Computed values

According to PBEsol, sc arsenic has a mean Fermi velocity of 16.41 10⁵ m/s.
According to r²SCAN, a free-standing 2D crystal of GST-124 (remark: doubtful) has an electron affinity of 4.8 eV.
According to rev-vdW-DF2, PtWS4 (space group P2/m, no. 10) has a density of states within about 0.2 eV of the Fermi level of 0.475 states/eV per atom.
According to PET-OMat-S (machine-learned potential), delafossite copper(I) chromite (remark: not the ground state) has a volume of 11 Å³/atom. Experiment gives it a volume of 10.91 Å³/atom (diffraction).
At the LDA level, InAlPSb (space group R3m, no. 160) (+4.5% biaxial strain in the (0001) plane, other dimensions held) shows a density of states within about 0.2 eV of the Fermi level of 0.055 states/eV per atom, an energy relative to the unstrained cell of 41.30 meV/atom and a mean in-plane stress, positive in tension of 5.067 GPa.
At the PBEsol level, Ta2Nb3MoC6 (space group P3m1, no. 156) (-3% biaxial strain in the (11-20) plane) shows a strain normal to the (11-20) plane of 2.060 %.
At the PBEsol level, YFe5 (space group P6/mmm, no. 191) shows a net magnetic moment of 1.5 μB/atom.
At the HSE06@PBE level, h-boron nitride (space group P63/mmc, no. 194) (+1.5% uniaxial strain along [0001]) shows a calculated band gap of 4.9 eV. When unstrained BN (hexagonal, P63/mmc) is measured, the band gap is 6.4 eV (approximate).
According to PBEsol, 3C-metallic silver has a bulk modulus of 120 GPa. Experimentally, it has a bulk modulus of 101 GPa (fcc, 298 K).
At the LDA (VWN) level, fcc copper shows a density of states at the Fermi level of 0.295 states/eV per atom and a mean Fermi velocity of 11.03 10⁵ m/s.
At the MACE-MPA-0 (machine-learned potential) level, BaCa2As2 (space group Cmc21) shows a formation energy of -1.1 eV/atom.
According to PBE+D4, Li2CdSiSe4 (space group I-4, no. 82) has a formation energy of -0.8 eV/atom.
At the PBE level, Ti3Mo5CN7 (space group Cm, no. 8) (+2.4% biaxial strain in the (010) plane) shows a longest distance from Ti to its first shell of neighbours of 2.229 Å and a strain normal to the (010) plane of -1.577 %.
At the RPBE+SOC level, Si2CGe (space group Cm) (remark: doubtful: it includes the strain energy of another functional's geometry) shows a formation energy of 0.2 eV/atom.
At the MEAM (force field) level, α-titanium (+1% biaxial strain in the (0001) plane, other dimensions held) (remark: without LO-TO splitting) shows a highest zone-center phonon frequency of 210 cm-1.
At the PBEsol level, a free-standing 2D crystal of HfZrSn2Se8 (+2.4% uniaxial strain along a shortest lattice vector) shows an energy relative to the unstrained cell of 4.195 meV/atom and a uniaxial stress, positive in tension of 1.196 N/m.
At the r²SCAN level, CuMnMo2O8 (space group P-1, no. 2) shows a largest spin moment on one atom of 4.390 μB.
According to revPBE, Mg2MoN2Br (space group P-6m2, no. 187) (remark: doubtful) has a density of states within about 0.2 eV of the Fermi level of 0.401 states/eV per atom.
According to PBE, HfTiGe2Si2 (space group F222) (-0.8% biaxial strain in the (010) plane) has a density of states within about 0.2 eV of the Fermi level of 0.345 states/eV per atom, an energy relative to the unstrained cell of 2.611 meV/atom and a mean in-plane stress, positive in tension of -3.071 GPa.
According to LDA, TiPdSi2 (space group P21/m, no. 11) (+1.2% biaxial strain in the (100) plane) has a density of states within about 0.2 eV of the Fermi level of 0.338 states/eV per atom, an energy relative to the unstrained cell of 2.374 meV/atom and a mean in-plane stress, positive in tension of 2.176 GPa.
At the r2SCAN0 level, YTaO4 (space group P-4m2) (at 6 GPa) shows a calculated smallest direct gap of 5.455 eV. As measured, YTaO4 (C2/c) at ambient pressure has an optical gap of 5.0 eV (single crystal, absorption edge from Tauc plots of polarized transmittance).
At the LDA level, YScN2 (space group P4/mmm) shows a lowest optical phonon at the zone centre (negative if imaginary) of -140.5 cm⁻¹.
According to PBE, InAl7N8 (space group P3m1, no. 156) has a mean electron effective mass of 0.46 m_e.
At the revPBE level, C15 ZrFe2 (space group Fd-3m, no. 227) shows a calculated band gap of 0.0 eV.